Computed values

* Ag3CuSe2 (Ibam, No. 72): PET-OMAD-S (machine-learned potential) (remark: doubtful: it relaxed to a cell whose proportions differ from the given one's by over 8%) volume 18 Å³/atom
* Ta3B4 (Immm, No. 71): SCAN+rVV10 volume 10 Å³/atom [experiment: volume = 10.30 Å³/atom (diffraction)]
* Ba2Bi2O5 (P21/c, No. 14), +1.5% uniaxial deformation along [010]: PBEsol volume 18 Å³/atom
* AuAlSiO4 (I-4): PBEsol volume 14 Å³/atom